Calculated properties

## YGeSbTe4 [P2_1/m]
strained cells' levels (r2SCAN, without spin-orbit coupling) results
deformation potential constant for holes: 5.0 eV

## B2 HfCo
DFT (PBEsol) results
V/N: 15 Å^3/atom
experimental value: volume = 15.84 Å³/atom (diffraction)